Simulation summary

Q: What does MACE-MPA-0 (machine-learned potential) give for Y3TaS7 [Cmcm]?
A: The min. optical phonon freq. at Γ (imag. as negative) is -70.33 1/cm.

Task: estimate the PBEsol result for LiNCO [Cmcm] (remark: doubtful: two programs disagree under PBEsol).
Answer: static dielectric constant κ 12.9

Task: estimate the PBEsol+DMFT result for ZrHfRu [I4mm].
Answer: largest local d moment surviving at long times in the paramagnet 0.112 μB, maximum equal-time d-shell moment 1.467 μB and quasiparticle mass renormalisation 1.049

Task: estimate the r2SCAN result for YB2C2 [P4/mbm].
Answer: phonon-induced electrical resistivity parallel to the basal plane at 300 K 17.01 μΩ·cm, phonon resistivity ρ_ph parallel to c at T = 300 K 17.55 μΩ·cm, electron-phonon coupling parameter 0.504 and electronic mean free path ℓ at 300 K 9.645 nm
In experiments on it, the electron–phonon coupling constant is 0.4 (polycrystal, by McMillan's formula, McMillan formula with Tc = 1.0 K).

Task: estimate the PBEsol result for NaBrF2 [P63/mmc] (at 16 GPa).
Answer: calculated lowest direct bandgap 0.425 eV

Q: What does LDA give for HfVBr6 [P-31m] (remark: doubtful: it includes the strain energy of another functional's geometry)?
A: The ΔE_f is -1.47 eV per atom.

Q: What does rVV10 give for ZrS2Br2 [C2/m]?
A: The volume is 26.6 Å³ per atom.

Q: What does PBEsol give for Ta2TiAl9 [Fmmm]?
A: The density of states within about 0.4 eV of the Fermi energy is 0.270 states/eV per atom, the Voigt–Reuss–Hill shear modulus is 104.5 GPa, the isotropic Young's modulus in the Voigt–Reuss–Hill (VRH) scheme is 247.3 GPa, the Poisson's ratio from the Hill-averaged bulk and shear moduli is 0.183, the polycrystalline longitudinal sound velocity is 6.818 km s⁻¹ and the speed of sound (shear waves, polycrystal) is 4.247 km s⁻¹.